Simulation summary

W2S3Se in P3m1 | r2SCAN+rVV10 | calculated widest band gap in the vicinity of the Fermi level 0.733 eV | calculated E_LUMO − E_HOMO 0.733 eV
CdIn2Se4 in P-42m, under +1% of biaxial strain in the (001) plane | r2SCAN0 | calculated widest band gap in the vicinity of the Fermi level 2.712 eV | calculated E_LUMO − E_HOMO 2.712 eV; vs experiment: unstrained CdIn2Se4 (P-42m): band gap 1.55 eV (photocurrent spectral response in a photoelectrochemical cell)